Simulation summary

| Formula | Symmetry | System | Theory | Remark | Ionization energy [eV] | experiment |
|---|---|---|---|---|---|---|
| AlCa$_{2}$GaO$_{5}$(010) surface | #46 | - | r²SCAN | - | 6.06 | - |
| F$_{2}$OS(100) surface | #29 | - | r2SCAN+rVV10 | - | 8.57 | - |
| monoclinic CaGa$_{2}$O$_{4}$(100) surface | - | - | r²SCAN | - | 6.03 | - |
| I$_{2}$PRe$_{2}$S$_{4}$(001) surface | #2 | - | r2SCAN+rVV10 | - | 5.99 | - |
| BiInS$_{2}$(0001) surface | #194 | - | r2SCAN+rVV10 | - | 4.72 | - |
| 2H-CSi(10$\bar{1}$0) surface | - | - | r²SCAN | - | 5.75 | CSi (phase not stated): ionisation energy 6.5 eV (approximate value) |
| NaCdSb | Pnma | (100) surface | r²SCAN | - | 2.94 | - |
| TlSmW2O8 | C2/c | (110) surface | r2SCAN+rVV10 | 4f levels left out | 6.99 | - |
| LiCa2SbO | P4/mmm | (101) surface | r2SCAN+rVV10 | - | 3.02 | - |
| CsCuGeSe3 | P4212 | (100) surface | r²SCAN | - | 4.81 | - |
| Cs$_{2}$O$_{3}$Ti(010) surface | #64 | - | r²SCAN | - | 3.78 | - |
| CrNi$_{2}$O$_{8}$W(211) surface | #51 | - | r²SCAN | - | 7.34 | - |
| BaI$_{4}$Zn(101) surface | #14 | - | r²SCAN | - | 6.73 | - |
| O$_{13}$Pb$_{4}$Sb$_{2}$Sn$_{2}$(100) surface | #20 | - | r²SCAN | - | 5.81 | - |
| HP$_{3}$Sr$_{5}$(0001) surface | #193 | - | r2SCAN+rVV10 | - | 2.87 | - |
| O$_{5}$Ra$_{3}$S$_{2}$Sn$_{2}$(001) surface | #139 | - | r2SCAN+rVV10 | - | 5.15 | - |
| orthorhombic BiInRbCs2As(010) surface | Ima2 | - | r2SCAN+rVV10 | - | 2.20 | - |
| KNaSb2Se4 | P-1 | (010) surface | r2SCAN+rVV10 | - | 4.65 | - |
| trirutile O$_{6}$Sb$_{2}$Zn(110) surface | - | - | r²SCAN | - | 7.60 | - |
| Y2Al2C3 | R-3m | (01-15) surface | r²SCAN | - | 3.21 | - |
| Se$_{2}$Zr(0001) surface | #166 | - | r2SCAN+D4 | - | 5.97 | Se2Zr (P-3m1): ionisation energy 6.12 eV (single crystal, (001) face, photoemission) |
| CuKMgS$_{4}$Si(010) surface | #7 | - | r²SCAN | - | 5.12 | - |
| O$_{12}$Sc$_{6}$W(0001) surface | #148 | - | r²SCAN | - | 8.04 | - |
| AlCsSi$_{16}$(111) surface | #227 | - | r²SCAN | - | 3.87 | - |
| ordered Mg$_{0.5}$Hg$_{0.5}$S(01$\bar{1}$2) surface | #166 | - | r²SCAN | - | 6.04 | - |
| SiTe$_{2}$(101) surface | #122 | - | r2SCAN+rVV10 | - | 5.44 | - |
| CdI2-type SiS2 | P-3m1 | (0001) surface | r2SCAN+rVV10 | - | 6.76 | - |
| BeCs$_{2}$SnTe$_{4}$(001) surface | #70 | - | r2SCAN+rVV10 | - | 4.49 | - |
| HgCdZn2S4 | I-42m | (102) surface | r²SCAN | - | 6.16 | - |
| AsSe$_{3}$Tl$_{3}$(100) surface | #198 | - | r2SCAN+rVV10 | - | 4.52 | - |
| BiRuTa(110) surface | #216 | - | r2SCAN+rVV10 | - | 4.22 | - |
| Lu$_{2}$O$_{7}$Si$_{2}$(110) surface | #12 | - | r²SCAN | - | 6.84 | - |